La2ZnO4 (#62), Pd_i defect by r²SCAN → binding energy of one added Pd atom -1.24 eV, volume that one added Pd atom takes up 8.8 Å³, change of the cell's net moment with one Pd atom added 0.00 μB
LuGa(BO3)2 (#148) by r²SCAN → bulk modulus 185 GPa
(10-10)-oriented BaMo3Te3 surface (#176) by r2SCAN+rVV10 → work function 2.80 eV
GdAl2Si2 (#164) by r²SCAN → formation energy -0.41 eV per atom
Ga7AlNb8O32 (Cm) by r2SCANh → formation energy -2.65 eV per atom
Ca3RuO6 (P21/c) by r2SCAN+U (remark: the magnetic order is undecided) → largest atomic moment 1.22 μB, magnetisation 0.18 T, size of the spin polarisation at Fermi level 100 %, lead of parallel spins over the best other order 3 meV per magnetic atom
BiInO4 (#65) by r2SCAN+rVV10 → formation energy -1.37 eV per atom
Nb3VTe8 (P-6m2) by r2SCAN+rVV10 → formation energy -0.51 eV per atom
DyBr2Cl (C2/m) by optB86b-vdW (remark: 4f moments left out) → net magnetic moment 0.00 μB per atom
(-111)-oriented ordered Ba0.875Ca0.125WN3 surface (#1) by r²SCAN (remark: may be polar) → surface energy 0.59 J/m²
Li2NiIn8 (#123) by r²SCAN → formation energy -0.20 eV per atom
Mn2Os(CN)6 (#162) by HSE → theoretical band gap 4.23 eV
perovskite InCrO3 by r²SCAN → largest atomic moment 2.38 μB, magnetisation 0.00 T, lead of parallel spins over the best other order -23 meV per magnetic atom [experiment: ordered moment 2.5 μB (for Cr, at 1.5 K, by neutron diffraction, on a polycrystal)]
ZnBeTe2 (#122) by r²SCAN → density 5.38 g/cm³, energy above competing phases 7 meV/atom, cohesive energy 2.96 eV/atom
(201)-oriented rutile SnO2 surface by r²SCAN → surface energy 1.77 J/m²
Pd3Sb2S2 (#12) by r²SCAN → shear modulus 18 GPa, Young's modulus 49 GPa
ordered Ta0.5Nb0.5O2 (#12) by HSEsol → theoretical band gap 0.84 eV
As4S4 (C2/c), (001) surface by r2SCAN+rVV10 → surface energy 0.17 J/m²
SrBi2Te4 (#166) by r2SCAN+rVV10 → net magnetic moment 0.00 μB per atom
Ru2BeSi (#225) by r²SCAN → formation energy -0.56 eV per atom
Hf12ZrN7 (#148), H_i defect by r²SCAN → binding energy of one added H atom 0.56 eV, volume that one added H atom takes up 1.6 Å³, change of the cell's net moment with one H atom added 0.00 μB
(118)-oriented Pt2Cd surface (#141) by RPBE → work function 4.67 eV
ordered Hf0.5Zr0.5N (#166), P_i defect by r²SCAN (remark: with one N atom pushed out of its site) → binding energy of one added P atom -5.54 eV, volume that one added P atom takes up 21.5 Å³
(111)-oriented beta-CrPO4 surface by r2SCAN+U+rVV10 → surface energy 1.45 J/m²